First-principles data

r2SCAN meta-GGA predicts that Au at the Ag position in La2AgCu3Al4 (P-4m2) (on 1 of 4 sublattice sites) has a unit-cell parameter a of 4.306 Å, a unit-cell parameter c of 10.41 Å, an average distance from the dopant site to its 4 nearest neighbors of 2.534 Å and a per-atom volume change ΔV/V0 of -0.122 %.
PET-OMAD-S (machine-learned potential) predicts that V4W3 (I4/mmm) has a Voigt–Reuss–Hill shear modulus of 53.48 GPa, a modulus of elasticity (Hill average) of 148.3 GPa, a C11 of 326.0 GPa, a C12 of 167.3 GPa, a C13 of 163.8 GPa and a C33 of 327.7 GPa.
DFT (PBEsol) predicts that Ta at the Mo position (site 3 of 3) in Nb6Mo5Ge (C2/m) (on 1 of 10 sublattice sites) has an energy of substitution of 0.19 eV.
MS0 predicts that Ca2PtAu (Fm-3m) has a density of electronic states g(E) within roughly 0.4 eV on either side of the Fermi level of 0.450 states/eV per atom.
HSE06 hybrid DFT predicts that the (010) surface of Pt5Ni (Cmmm) (11.6 Å film) has a net magnetization of 0.38 μ_B/atom.
HSE06 hybrid DFT gives Cu at the Co position in YTi2Co2 (I4/mmm) (on 1 of 10 sublattice sites) an energy of substitution of 0.04 eV.
r2SCAN+rVV10 predicts that vanadium at the Sn position in NbSnS2Se2 (P-3m1) (on 1 of 4 sublattice sites) has a unit-cell parameter a of 3.574 Å, a unit-cell parameter c of 11.86 Å, an average distance from the dopant site to its 6 nearest neighbors of 2.439 Å and a per-atom volume change ΔV/V0 of -2.877 %.
HSE06 hybrid DFT gives 3C-SrIrO3 a calculated energy gap of 0.00 eV. When SrIrO3 (Pnma) is measured, the band gap is 0 eV (a metal, no gap).
MACE-MPA-0 (machine-learned potential) predicts that HgZnS2 (Cm) has a formation energy per atom of -0.46 eV/atom.
r2SCAN meta-GGA gives Ca2LuSbO6 (11-20) (R-3) (slab thickness = 5.7 Å) an electron affinity of 2.93 eV.
HSE06 hybrid DFT predicts that Sb at the In position in rock-salt InAs (Fm-3m) (on 1 of 27 sublattice sites) (remark: doubtful: it includes the strain energy of another functional's geometry) has an energy of substitution of 0.20 eV.
r2SCAN+D3(BJ) gives a 2D sheet of PH4Br (P4/nmm) (layer count 1) an ionization potential (IP) of 6.56 eV.
TPSS gives CsNa2H3 (Immm) (remark: doubtful: it includes the strain energy of another functional's geometry) a formation energy per atom of -0.21 eV/atom.
r2SCAN meta-GGA predicts that MgNi6P4 (P-6m2) has a density of electronic states g(E) within roughly 0.4 eV on either side of the Fermi level of 0.482 states/eV per atom.
r2SCAN meta-GGA predicts that a thin film exposing the (010) face of Pd8AgZn2 (approximately 10 Å thick, indexed in the ordered unit cell, with Pt on the outermost Pd sites) has a workfunction of 5.25 eV.
SOGGA11 predicts that Ti3Pb (Cmcm) has a density of electronic states g(E) within roughly 0.4 eV on either side of the Fermi level of 1.269 states/eV per atom.